DFT results

Stillinger-Weber (force field) gives mercury sulfide (P63mc) (biaxial ε∥ = +0.75%, (0001) plane) (remark: without LO-TO splitting) a highest-frequency Γ mode without LO–TO splitting of 347 cm⁻¹. Measurements on unstrained HgS (cinnabar, P3121) find a highest zone-centre phonon of 347.6 cm⁻¹ (powder, Raman spectroscopy).
SevenNet-0 (machine-learned potential) predicts that SrGdCu10 (P6/mmm) has a formation energy per atom of -0.13 eV per atom.
r2SCAN gives Cu3V2Sb4 (P63/mmc) (uniaxially strained by -0.75% along [1-100]) a volume of 18.3 Å^3/atom.
PBE gives Cd2STe (P-4m2) (biaxial ε∥ = +1%, (110) plane) a perpendicular strain ε⊥ along the (110) normal of -1.340 %.
LDA gives 3R-gallium selenide a theoretical band gap of 0.72 eV. Experimentally, it has a band gap of 2.01 eV (295 K, photoluminescence peak).
MS2 gives GeSi2N4 (Pm) (biaxial ε∥ = +2%, (001) plane) a conduction-band effective mass of 0.35 m_e.
PET-MAD-S 1.6 (machine-learned potential) gives PtCu2 (P-3m1) (biaxial ε∥ = +1.5%, (0001) plane) (remark: without LO-TO splitting) a highest-frequency Γ mode without LO–TO splitting of 245 cm⁻¹.
PBE gives Hf2Ta3WC6 (C2) (uniaxially strained by +1% along [100]) a volume of 11.5 Å^3/atom.
PET-MAD-S 1.6 (machine-learned potential) predicts that TaNbO5 (P2/m) (+2.4% biaxial strain in (001), no Poisson relaxation) has a strain energy of 3.116 meV per atom and a mean in-plane stress σ∥ (positive = tensile) of 1.241 GPa.
PBE gives SrAl2HfO6 (Imm2) (biaxial ε∥ = +3%, (100) plane) a volume of 11.1 Å^3/atom.
PBE gives TiGeO4 (Cmmm) a volume of 10.3 Å^3/atom.
MACE-MPA-0 (machine-learned potential) predicts that Mg2ZrSiO6 (R3) has a frequency of the lowest Γ-point optical mode (negative values denote imaginary frequencies) of 193.4 cm⁻¹.